Compound, Space group, System, Theory, Remark, Magnetization M [μB per atom], experimental value
Sr2CrReO6, Fm-3m, -, DFT (PBEsol), doubtful, 0.1, "Sr2CrReO6 (Fm-3m): saturation moment per atom = 0.129 μB (film, magnetometry)"
(112̄0) rhombohedral PdNi₆ surface, #166, 6.3 Å thick layer, DFT (PBEsol), -, 0.7, -